Computed values

GGA-PBEsol run on AlSb (Cmc2_1), Te_Sb center, under +0.5% of biaxial strain in the (11-20) plane, 12.5% Te finished: unit-cell parameter a = 4.359 Å, b lattice parameter = 7.570 Å, c-axis lattice parameter = 7.196 Å, doped-site bond distance d_avg, averaged over the 4 nearest neighbours = 2.766 Å, lattice volume change on a per-atom basis = 0.574 %
r2SCAN+rVV10 run on InGaAlP3 (P3m1), neutral Ga-on-Al antisite, 24-atom cell, from the pure elements (remark: doubtful: it includes the strain energy of another functional's geometry) finished: defect formation energy = 0.49 eV
GGA-PBE run on ordered Mg0.5Zn0.5Se (P6_3mc) finished: directionally averaged hole effective mass (harmonic mean) = 0.342 m_e, G_Hill = 19.78 GPa, Hill Young's modulus EH = 52.44 GPa, second-order elastic constant C11 = 78.17 GPa, second-order elastic constant C12 = 38.73 GPa
GGA-PBEsol run on GaIn2 (Fmmm), (010) slab, 9.5 Å film finished: calculated band gap = 0.00 eV
GGA-PBEsol run on B6La (Pm-3m), Zr_La center, 1 in 8 finished: near-Fermi-level density of states (DOS, window half-width ≈ 0.4 eV) = 0.136 states/eV per atom
GGA-PBE run on Na3In (Fm-3m) finished: crystal density = 2.547 g/cm3, mean nearest-neighbour (NN) spacing = 3.389 Å, unit-cell parameter a = 7.826 Å, average distance from Na to its 8 nearest neighbors = 3.389 Å, average distance from In to its 8 nearest neighbors = 3.389 Å
GGA-PBEsol run on Heusler Ag2LiSn (Fm-3m) finished: average volume per atom = 17.5 Å3/atom; vs measured: volume 17.90 Å³/atom (293 K, diffraction)
RPBE run on CW2 (Pbcn), (010) slab, 12.1 Å film finished: work function Φ = 3.78 eV; vs measured: CW2 (phase not stated): work function 3.8 eV
HSE run on ordered Sn0.5Ge0.25Si0.25 (R3m), (11-20) slab, 4.3 Å film, hydrogen-capped finished: electron affinity = 2.88 eV
LDA run on Sc3YIn2Al3N9 (P31m) (remark: doubtful: it includes the strain energy of another functional's geometry) finished: energy of mixing ΔE_mix (reference states: ScInAlN3 and ScYAlN3, both in space group P3m1) = -15.32 meV per atom
LDA run on Y3In3AlGaN8 (Cm) finished: crystal density = 7.058 g/cm3, mean nearest-neighbour (NN) spacing = 2.225 Å, unit-cell parameter a = 21.06 Å, b lattice parameter = 3.256 Å, c-axis lattice parameter = 5.652 Å, β angle of the conventional unit cell = 95.33 deg
LDA run on Al12Mo (Im-3) finished: near-Fermi-level density of states (DOS, window half-width ≈ 0.4 eV) = 0.329 states/eV per atom
PET-MAD-S 1.6 (machine-learned potential) run on ordered Cs0.5K1.5Se3 (Cm) finished: average volume per atom = 33.1 Å3/atom
r²SCAN run on AlAs3In2 (P3m1), Ge_As center (site 5 of 6), 1 in 24 (remark: doubtful: the moment doesn't fit the electron count, so bands are partly filled on this k-mesh) finished: calculated largest gap near EF = 0.263 eV, calculated electronic gap between occupied and empty levels = 0.000 eV
r2SCAN+rVV10 run on Ir2MoSi2Zr (Pmc2_1), (010) slab, 21.7 Å film (remark: doubtful: it includes the strain energy of another functional's geometry) finished: surface energy σ = 2.95 J/m²
GGA-PBE run on ordered Sc0.5In0.5N (P4/mmm), (110) slab, 6.8 Å film finished: calculated band gap = 0.00 eV